At the PET-OMat-S (machine-learned potential) level, orthorhombic Ca2Cu [Pnma] (+1.2% uniaxial strain along [100]) shows an energy relative to the unstrained cell of 0.366 meV/atom and a uniaxial stress, positive in tension of 0.328 GPa.
According to GGA-PBEsol, trigonal NbAl5 [P-3m1] has a density of 3.796 g/cm³, a mean distance to the nearest neighbour of 2.802 Å and a mean distance from the Nb site to its 12 nearest neighbours of 2.860 Å.
At the r2SCAN+rVV10 level, monoclinic SnSi2Ge3 [Cc] (-1.5% biaxial strain in the (001) plane) shows a hole mass (harmonic mean over directions) of 0.134 m_e.
According to GGA-PBE, L10 NiCu [P4/mmm] has a mean Fermi velocity of 2.849 10⁵ m/s.
At the GGA-PBE level, B1 InN shows a volume of 13.0 Å³ per atom. In experiments on InN (P63mc), the volume is 15.39 Å³/atom (diffraction).
According to GGA-PBE, cubic Sn3N4 [I-43d] has a theoretical smallest direct gap of 0.248 eV. Measurements on Sn3N4 (γ, spinel, Fd-3m) find a band gap of 1.6 eV (direct, approximate).
According to PW91, beta-Ge3N4 [P63/m] (+3% biaxial strain in the (0001) plane, other dimensions held) has a theoretical smallest direct gap of 1.289 eV.
According to r²SCAN, rhombohedral SbNi3O6 [R3] has a net magnetic moment of 0.50 μB per atom.
At the GGA-PBE level, rhombohedral ordered Ta1.5Nb1.5Pb [R32] (+2.4% biaxial strain in the (0001) plane) shows a density of states within about 0.2 eV of the Fermi level of 0.948 states/eV per atom, an energy relative to the unstrained cell of 7.696 meV/atom and a mean in-plane stress, positive in tension of 3.265 GPa.
At the LAK level, rhombohedral ordered Ge0.125Si0.875 [R3m] shows a hole mass (harmonic mean over directions) of 0.222 m_e.
According to SCAN, trigonal CdHgZn2S4 [P3m1] (on the lattice of MgHgZn2S4) has a theoretical band gap of 1.05 eV.
According to PET-OMat-S+D3(BJ) (machine-learned potential), Al2SeS [P-6m2] has a shear modulus (Hill average) of 19.03 GPa, a Young's modulus (Hill average) of 47.67 GPa, an elastic constant C11 of 97.97 GPa, an elastic constant C12 of 29.49 GPa, an elastic constant C13 of 11.03 GPa and an elastic constant C33 of 34.34 GPa.
At the LDA level, anti-NiAs-type NbN shows a volume of 10.4 Å³ per atom. As measured, NbN (P63/mmc) has a volume of 10.55 Å³/atom (diffraction).
According to revPBE, rhombohedral PbSnAsBi [R3m] has a density of states within about 0.2 eV of the Fermi level of 0.464 states/eV per atom and a mean Fermi velocity of 6.841 10⁵ m/s.
According to GGA-PBE, monoclinic BaHgPb [C2/m] (+1.5% biaxial strain in the (001) plane) has a volume of 35.6 Å³ per atom.
At the HSE level, cubic PbRuO3 [Pm-3m] shows a net magnetic moment of 0.40 μB per atom.
According to GGA-PBEsol, ZrPt3Si3Ge [Pm] (-1% biaxial strain in the (001) plane) has a longest distance from Zr to its first shell of neighbours of 3.337 Å and a strain normal to the (001) plane of 1.375 %.
At the GFN1-xTB (tight binding) level, hexagonal ordered W0.5Mo0.5S2 [P-6m2] (remark: doubtful: it relaxed to a cell whose proportions differ from the given one's by over 8%) shows a volume of 17.3 Å³ per atom.
According to HSE03, a two-dimensional (2D) nanosheet of Au2SO4 has a theoretical band gap of 2.82 eV.
According to GGA-PBEsol, orthorhombic LuYIn4Ga2 [Pmm2] (+3% biaxial strain in the (001) plane) has a volume of 22.4 Å³ per atom.
At the PET-OMat-S (machine-learned potential) level, tetragonal TaGeSi [I4mm] (+2% uniaxial strain along [110], other dimensions held) shows an energy relative to the unstrained cell of 6.350 meV/atom and a uniaxial stress, positive in tension of 6.322 GPa.
At the GGA-PBEsol level, tetragonal chalcocite (Cu2S) (remark: without LO-TO splitting) shows a highest zone-center phonon frequency of 341 cm⁻¹.
According to GLLB-SC, orthorhombic Ga3PAsSb [Imm2] (-0.5% biaxial strain in the (001) plane) has a theoretical smallest direct gap of 0.758 eV.
According to GGA-PBEsol, Lu [P63/mmc] (+3% biaxial strain in the (0001) plane) has a volume of 28.9 Å³ per atom. As measured, unstrained Lu (P63/mmc) has a volume of 29.50 Å³/atom (diffraction).